Crystal  Symmetry  System  Theory  Remark  Top optical phonon [cm-1]  measured
TaV₂ Laves phase  Fd3̄m, no. 227  -  PET-OMAD-S (machine-learned potential)  without LO-TO splitting  387  -
magnesium germanium nitride  R3m, no. 160  (0001) in-plane biaxial strain of -2%  PET-OMAD-S (machine-learned potential)  without LO-TO splitting  841  -
BiClLiP  Pmn2₁, no. 31  -  PBEsol  without LO-TO splitting  307  -
FH₂La  P6/mmm, no. 191  [112̄0] axis strained uniaxially by -0.8%  PBEsol  without LO-TO splitting  1140  -
hcp Cu  P63/mmc  +1% biaxial strain in the (0001) plane  PET-OMAD-S (machine-learned potential)  without LO-TO splitting  255  -
Ge5Si3  P3m1  +1.2% uniaxial strain along [1-100]  PBEsol  without LO-TO splitting  469  -
HfSSe  P2/m, no. 10  +1% [001] uniaxial strain, lateral dimensions fixed  PBE+D3(BJ)  without LO-TO splitting  309  -
Ba₃O₂Se  I4/mmm, no. 139  -  SevenNet-0 (machine-learned potential)  without LO-TO splitting  291  -
O₆SW  P4/mmm, no. 123  -  PBE  without LO-TO splitting  795  -
Ge₇Pb  Amm2, no. 38  -  r2SCAN  without LO-TO splitting  267  -
HfSe₄Zr  P3̄m1, no. 164  -  PBE+D3(BJ)  without LO-TO splitting  259  -
Al₂AsBi₂In  Cm, no. 8  -  PBE  without LO-TO splitting  317  -
h-BN-type magnesia  -  -2.4% equibiaxial strain in (112̄0), other strain components zero  PBE  without LO-TO splitting  582  unstrained MgO (rocksalt, Fm-3m): highest zone-centre phonon 396 cm⁻¹ (single crystal, 300 K, infrared spectroscopic ellipsometry)
AlAs₂B  P4̄m2, no. 115  -  PBEsol  without LO-TO splitting  604  -
niobium phosphide  I4₁md, no. 109  [001] axis strained uniaxially by -1.5%  PET-MAD-S 1.6 (machine-learned potential)  without LO-TO splitting  362  unstrained NbP (non-centrosymmetric body-centred tetragonal (NbAs type), I41md): highest zone-centre phonon 389.2 cm⁻¹ (single crystal, 300 K, polarized micro-Raman)
Pt3Co2Ni  Cmmm  -  EAM (force field)  without LO-TO splitting  245  -